HSE06@PBE gives Ge13Si3 (Cm) (-1% axial strain in the [010] direction) a calculated Eg (direct) of 0.737 eV.
HSE06@PBE gives WMo3Se6Te2 (P3m1) a calculated Eg (direct) of 1.604 eV.
PBEsol+D3(BJ) predicts that In6Ga2Se5S3 (Pm) ((001)-plane biaxial strain: -1.6%) has a calculated Eg (direct) of 0.770 eV.
GLLB-SC predicts that a two-dimensional crystal of SnSSe (uniaxial ε = +1.2% along the shortest lattice translation) has a calculated Eg (direct) of 2.285 eV.
HSE06 gives Mg5Zn2O7 (Immm) a calculated Eg (direct) of 4.654 eV.
PBEsol gives NaNbO3 (R3m) ((0001)-plane biaxial strain: +1.6%) a calculated Eg (direct) of 3.303 eV. Experimentally, unstrained NaNbO3 (Pbcm) has a smallest direct gap of 4.45 eV (295 K, spectroscopic ellipsometry).
LDA gives rutile TiO2 (P42/mnm) a calculated Eg (direct) of 1.808 eV. In the lab, it shows a smallest direct gap of 3.2 eV (rutile).
HSE03 predicts that Zn4SSe2Te (Pmm2) (+1% uniaxial strain along [100]) has a calculated Eg (direct) of 1.943 eV.
GW (G0W0@PBE) gives tetragonal BaTiO3 (P4mm) a calculated Eg (direct) of 3.811 eV. Experimentally, it has a smallest direct gap of 3.05 eV (tetragonal, single crystal, 298 K, from k^2 extrapolation, optical absorption edge).
PBEsol0 gives InScN2 (Cm) a calculated Eg (direct) of 3.454 eV.
PBE0@PBE predicts that buetschliite (K2CaC2O6) (-3% equibiaxial strain in (10-10), other strain components zero) has a calculated Eg (direct) of 7.492 eV.
optB88-vdW predicts that BaSrTi2O6 (P4/mmm) has a calculated Eg (direct) of 1.977 eV. Experiment gives BaSrTi2O6 (alloy, Pm-3m) a smallest direct gap of 3.96 eV (film, optical transmittance).
r²SCAN gives antifluorite Rb2S (Fm-3m) (P = 1 GPa) a calculated Eg (direct) of 2.916 eV.
PBEsol predicts that Ca3PSb (Pmm2) (-0.75% biaxial strain in the (010) plane) has a calculated Eg (direct) of 0.277 eV.
GW (G0W0@PBE) predicts that HfO2 (P-3m1) (strained +5.4% in shear between [11-20] and [0001]) has a calculated Eg (direct) of 6.793 eV. Experiment gives unstrained HfO2 (monoclinic, P21/c) a smallest direct gap of 5.61 eV (powder, 300 K, diffuse reflectance).
PBEsol gives SnGeO4 (P21/c) ((001)-plane biaxial strain: +1.6%) a calculated Eg (direct) of 0.701 eV.